{"formula": "HfSiN2O", "sg": "P21", "case": "on the lattice of GeSiN2O", "xc": "PBE+U", "remark": "doubtful", "electron effective mass [electron masses]": 2.22}
{"formula": "TiTa2NbRu4", "sg": "Cmmm, No. 65", "xc": "DFT-PBE", "formation energy [eV per atom]": -0.39}
{"formula": "Cu2GaBiSe4", "sg": "I-4, No. 82", "xc": "DFT-PBEsol", "formation energy [eV per atom]": -0.27}
{"formula": "HfPtS2Se2", "sg": "P3m1", "xc": "DFT-PBE", "computed smallest direct gap [eV]": 0.914}
{"formula": "2H-WS2", "sg": "P63/mmc, No. 194", "xc": "GFN1-xTB (tight binding)", "remark": "doubtful: it relaxed to a cell whose proportions differ from the given one's by over 8%", "shear modulus (Hill average) [GPa]": 36.85, "Young's modulus (Hill average) [GPa]": 92.58, "elastic constant C11 [GPa]": 204.7, "elastic constant C12 [GPa]": 40.00, "elastic constant C13 [GPa]": 15.19, "experiment": "WS2 (P63/mmc): Young's modulus = 302.4 GPa (monolayer)"}
{"formula": "FeCoB2", "sg": "P21/m, No. 11", "xc": "revPBE", "density of states within about 0.2 eV of the Fermi level [states/eV per atom]": 0.634, "spin polarisation near the Fermi level [%]": -67.91, "largest spin moment on one atom [μB]": 1.060}
{"formula": "CrBiMoSb3", "sg": "Pm, No. 6", "xc": "MACE-MPA-0 (machine-learned potential)", "lowest optical phonon at the zone centre (negative if imaginary) [cm⁻¹]": 55.63}
{"formula": "ordered W0.6Mo0.4", "sg": "Fmmm, No. 69", "case": "(001) plane strained biaxially by -3%, remaining dimensions unchanged", "xc": "DFT-PBEsol", "density of states within about 0.2 eV of the Fermi level [states/eV per atom]": 0.528, "mean in-plane stress, positive in tension [GPa]": -25.10}
{"formula": "K2GeF6", "sg": "P-3m1, No. 164", "case": "uniaxial strain ε = +1.5% along [0001]", "xc": "DFT-PBEsol", "remark": "without LO-TO splitting", "highest zone-center phonon [cm⁻¹]": 582, "experiment": "unstrained K2GeF6 (P-3m1): highest zone-centre phonon = 630 cm⁻¹ (powder, Raman)"}
{"formula": "Au3In2", "sg": "P-3m1, No. 164", "xc": "PET-MAD-S 1.6 (machine-learned potential)", "volume [Å³ per atom]": 21.3}
{"formula": "SrFe2P4O14", "sg": "P-1, No. 2", "case": "collinear AFM, moments changing sign from one (001) plane to the next", "xc": "DFT-PBE", "computed smallest direct gap [eV]": 1.042}
{"formula": "Al4TiC4", "sg": "P-3m1, No. 164", "case": "uniaxial strain ε = +1% along [1-100]", "xc": "PET-OMat-S (machine-learned potential)", "energy relative to the unstrained cell [meV/atom]": 0.996, "uniaxial stress, positive in tension [GPa]": 2.820}
{"formula": "In5GaAl2N8", "sg": "Cm, No. 8", "case": "biaxial ε∥ = -2.4%, (001) plane", "xc": "DFT-r2SCAN", "lattice constant a [Å]": 22.11, "lattice constant b [Å]": 3.291, "lattice constant c [Å]": 5.999, "density [g/cm³]": 6.346, "mean distance to the nearest neighbour [Å]": 1.984, "shortest distance from In to its first shell of neighbours [Å]": 2.084}
{"formula": "CuPt-ordered In0.5Ga0.5Sb", "xc": "DFT-PBE", "volume [Å³ per atom]": 33.3}
{"formula": "HfZr2NbN4", "sg": "Cmmm", "case": "+2.25% biaxial strain in the (001) plane", "xc": "DFT-PBE", "computed band gap [eV]": 0.00}
{"formula": "Ge2N2O", "sg": "Imm2, No. 44", "case": "uniaxial strain ε = -3% along [010]", "xc": "PBE+D3", "energy relative to the unstrained cell [meV/atom]": 5.679, "uniaxial stress, positive in tension [GPa]": -4.327}
{"formula": "Rb6TiVO7", "sg": "Pc, No. 7", "xc": "PBE+U", "volume [Å³ per atom]": 22.0}
{"formula": "Re2RuB2", "sg": "P4/mbm, No. 127", "xc": "DFT-PBEsol", "volume [Å³ per atom]": 10.7}
{"formula": "TaNbO5", "sg": "Cm, No. 8", "case": "(001) plane strained biaxially by -2.25%, remaining dimensions unchanged", "xc": "GLLB-SC", "hole mass (harmonic mean over directions) [m_e]": 1.593}
{"formula": "TaZr2TiSi8", "sg": "Amm2, No. 38", "xc": "WC", "computed band gap [eV]": 0.00}
{"formula": "HfZr2O6", "sg": "P-3m1, No. 164", "xc": "GW (G0W0 from PBE)", "computed band gap [eV]": 4.84}
{"formula": "W3VGeSi7", "sg": "Imm2, No. 44", "xc": "SevenNet-0 (machine-learned potential)", "remark": "without LO-TO splitting", "highest zone-center phonon [cm⁻¹]": 361}
{"formula": "ZrAg", "sg": "R-3m, No. 166", "xc": "DFT (LDA)", "bulk modulus [GPa]": 117}
{"formula": "MoTe2", "case": "sheet", "xc": "DFT-HSE06", "computed smallest direct gap [eV]": 1.680}